Calculations on MnCoLi₆N₄ [I222] with WC (remark: doubtful; without LO-TO splitting) yield a highest zone-center phonon frequency of 714 cm-1.

Calculations on rock-salt LiCl [Fm-3m] (+1.6% uniaxial strain along [001]) with GGA-PBEsol (remark: without LO-TO splitting) yield a highest zone-center phonon frequency of 219 cm-1. When LiCl (Fm-3m) is measured, the highest zone-centre phonon is 201 cm⁻¹ (film, far-infrared transmission).

Calculations on SnPbSeTe [R3m] with vdW-DF (remark: without LO-TO splitting) yield a highest zone-center phonon frequency of 133 cm-1.

Calculations on Ti₂CrMnO₆ [R3] with PET-OMat-S (machine-learned potential) (remark: not the ground state; without LO-TO splitting) yield a highest zone-center phonon frequency of 649 cm-1.

With r²SCAN, we obtain for zinc blende mercuric selenide (in the unit cell of CdSe) (remark: without LO-TO splitting) a highest zone-center phonon frequency of 124 cm-1. In experiments on unstrained HgSe (F-43m), the highest zone-centre phonon is 132 cm⁻¹ (far-infrared reflectivity).

Calculations on tetragonal caesium superoxide (biaxially strained by +2% in the (001) plane) with LDA (remark: without LO-TO splitting) yield a highest zone-center phonon frequency of 1206 cm-1. In experiments on unstrained CsO2 (I4/mmm), the highest zone-centre phonon is 1136 cm⁻¹ (single crystal, Raman).

With r²SCAN, we obtain for rock salt barium monoselenide (remark: without LO-TO splitting) a highest zone-center phonon frequency of 108 cm-1. Measurements on it find a highest zone-centre phonon of 100 cm⁻¹ (infrared reflection TO mode).

With PET-OMat-S (machine-learned potential), we obtain for Bi₃AlGa₂ [P6₃mc] (remark: without LO-TO splitting) a highest zone-center phonon frequency of 266 cm-1.

Calculations on Al₃Ga₂P₅ [I4̄m2] (at p = 4.5 GPa) with GGA-PBE (remark: without LO-TO splitting) yield a highest zone-center phonon frequency of 482 cm-1.

With PBE+D3(BJ), we obtain for Al₂NP [R3m] (under uniaxial strain of +1% in the [112̄0] direction, other dimensions fixed) (remark: without LO-TO splitting) a highest zone-center phonon frequency of 644 cm-1.

Calculations on CuPt-ordered AlGaAs₂ (uniaxial strain ∥ [11̄00]: +3%) with LDA (remark: without LO-TO splitting) yield a highest zone-center phonon frequency of 364 cm-1.

With PET-MAD-S 1.6+D3(BJ) (machine-learned potential), we obtain for Cd3Hg2S3Se2 [R3m] (-0.5% biaxial strain in the (0001) plane) (remark: without LO-TO splitting) a highest zone-center phonon frequency of 290 cm-1.

With PET-OMat-S+D3(BJ) (machine-learned potential), we obtain for ScAlCl₆ [R3] (remark: without LO-TO splitting) a highest zone-center phonon frequency of 393 cm-1.

With MACE-MPA-0 (machine-learned potential), we obtain for PbTlI₂Br [P2₁/m] (remark: without LO-TO splitting) a highest zone-center phonon frequency of 112 cm-1.

With SevenNet-0+D3(BJ) (machine-learned potential), we obtain for AlScN₂ [R3̄m] (remark: without LO-TO splitting) a highest zone-center phonon frequency of 763 cm-1.

Calculations on Rh₃Cr [Pm3̄m] with GGA-PBEsol (remark: without LO-TO splitting) yield a highest zone-center phonon frequency of 236 cm-1.

With GGA-PBEsol, we obtain for hexagonal La2O3 [P-3m1] (-2.4% biaxial strain in the (0001) plane, other dimensions held) (remark: without LO-TO splitting) a highest zone-center phonon frequency of 458 cm-1. As measured, unstrained La2O3 (P-3m1) has a highest zone-centre phonon of 408 cm⁻¹ (single crystal, Raman spectroscopy).

Calculations on willemite-II Si3N4 [I-43d] with GGA-PBEsol (remark: without LO-TO splitting) yield a highest zone-center phonon frequency of 922 cm-1. In experiments on Si3N4 (P63/m), the highest zone-centre phonon is 1047 cm⁻¹ (Raman).

With PBE+D3(BJ), we obtain for cadmium(II) telluride (CdTe) (uniaxial strain ∥ [001]: +3.6%) (remark: without LO-TO splitting) a highest zone-center phonon frequency of 143 cm-1. Measurements on unstrained CdTe (F-43m) find a highest zone-centre phonon of 141 cm⁻¹ (Raman scattering).

With GGA-PBE, we obtain for GaCuSSe [Cc] (biaxially strained by +1.5% in the (001) plane) (remark: without LO-TO splitting) a highest zone-center phonon frequency of 311 cm-1.

Calculations on Ga₂PAs [P4̄m2] (in the unit cell of In₂PAs) with PET-OMAD-S (machine-learned potential) (remark: without LO-TO splitting) yield a highest zone-center phonon frequency of 262 cm-1.

Calculations on Cu3Co3O8 [R-3m] with SevenNet-0 (machine-learned potential) (remark: without LO-TO splitting) yield a highest zone-center phonon frequency of 443 cm-1.

With MACE-MPA-0 (machine-learned potential), we obtain for MoW₃O₁₂ [Pmm2] (remark: without LO-TO splitting) a highest zone-center phonon frequency of 973 cm-1.

Calculations on Cd2PI [P3m1] (-0.8% biaxial strain in the (0001) plane) with rev-vdW-DF2 (remark: without LO-TO splitting) yield a highest zone-center phonon frequency of 290 cm-1.

With PET-OMAD-S (machine-learned potential), we obtain for Sc3AlN4 [Cmmm] (-0.8% biaxial strain in the (001) plane) (remark: without LO-TO splitting) a highest zone-center phonon frequency of 715 cm-1.

Calculations on AuNi2Sn [Ama2] with SevenNet-l3i5 (machine-learned potential) (remark: without LO-TO splitting) yield a highest zone-center phonon frequency of 194 cm-1.

With PET-OMat-S (machine-learned potential), we obtain for Al₂AsSb [P3m1] (uniaxial strain ∥ [11̄00]: +1.5%) (remark: without LO-TO splitting) a highest zone-center phonon frequency of 342 cm-1.

Calculations on γ-CuI [F-43m] with GGA-PBEsol (remark: without LO-TO splitting) yield a highest zone-center phonon frequency of 145 cm-1. Measurements on it find a highest zone-centre phonon of 133.3 cm⁻¹ (zinc blende (gamma), single crystal, 10 K, first-order Raman scattering).

With GGA-PBEsol, we obtain for SnMgSe2 [R-3m] (remark: without LO-TO splitting) a highest zone-center phonon frequency of 226 cm-1.

Calculations on SnAu₂S₃ [Cc] with PET-OMat-S (machine-learned potential) (remark: without LO-TO splitting) yield a highest zone-center phonon frequency of 342 cm-1.

Calculations on AlInO₃ [C2/m] with MACE-MPA-0 (machine-learned potential) (remark: without LO-TO splitting) yield a highest zone-center phonon frequency of 741 cm-1.

With LDA, we obtain for MgSc2C2 [P-6m2] (+1% biaxial strain in the (0001) plane) (remark: doubtful; without LO-TO splitting) a highest zone-center phonon frequency of 608 cm-1.